Formula  Space group  System  Theory  Remark  Result  lab value
Br1 Cl1 H2 O2 Pb2  P3m1  -  r2SCAN+SOC  -  volume 19.5 Å³ per atom  -
Nb1 O8 V1 Y2  I-4  -  PET-MAD-S 1.6 (machine-learned potential)  -  volume 12.2 Å³ per atom  -
Ge3 In2 O12 Rb2 Si1  P1  fixed K2In2SiGe3O12 cell  GGA-PBEsol  -  static dielectric constant 8.3  -
Bi1 Ni6 V1  P4/mmm  under biaxial strain of -1% in the (001) plane  GGA-PBEsol  doubtful: the average over energy may be far from the value at the Fermi level itself, and can even change the other way  density of states within about 0.2 eV of the Fermi level 0.807 states/eV per atom  -
Au2 In2 S1 Se3  Pm  -  HSE06+D3  -  calculated smallest direct gap 2.885 eV  -
F6 Fe1 Nb1  Fm-3m  -  DFT-LDA  -  formation energy -2.83 eV per atom  -
F1 Gd1 O1  P4/nmm  -  SevenNet-l3i5+D3(BJ) (machine-learned potential)  -  lowest optical phonon at the zone centre (negative if imaginary) 79.32 cm⁻¹  -
cyclohexaselenium (Se)  -  -  rVV10  without LO-TO splitting  highest zone-center phonon 204 cm⁻¹  Se (P3221): highest zone-centre phonon 237 cm⁻¹ (Raman-active A1 mode)
Ag2 Ba1 Pd4 Sr3  C2  -  r²SCAN  -  calculated band gap 0.00 eV  -
Al1 As4 B1 Ga1 In1  I-4  -  PET-OMAD-S (machine-learned potential)  without LO-TO splitting  highest zone-center phonon 546 cm⁻¹  -
Hg3 Mg2 Se3 Te3 Zn1  Cm  -  HSE  without LO-TO splitting  highest zone-center phonon 236 cm⁻¹  -
chalcopyrite CuAlS2  -  -  PET-OMat-S+D3(BJ) (machine-learned potential)  -  volume 18.0 Å³ per atom  volume 18.57 Å³/atom (diffraction)